Calculated properties

We ran r²SCAN on scheelite-type CaMoO4 (I41/a) and found that its static dielectric constant is 11. In experiments on CaMoO4 (I41/a), the static permittivity is 10.79 (scheelite, tetragonal, ceramic, microwave dielectric measurement).

When Li2AlBS4 (I-4) is calculated with LDA, the reflectance at 58.4 nm by TDDFT is 8.9 %, the reflectance at 30.4 nm by TDDFT is 0.21 %, the depth of absorption at 58.4 nm by TDDFT is 20.1 nm, the depth of absorption at 30.4 nm by TDDFT is 283.6 nm and the depth of absorption at 30.4 nm over that at 58.4 nm is 14.1.

We ran r²SCAN+rVV10 on SrCaAs2O7 (C2) and found that its formation energy is -2.3 eV per atom.

We ran r²SCAN+D3 on tetragonal scheelite bismuth orthovanadate and found that its magnetic moment is 0.0 μB per atom.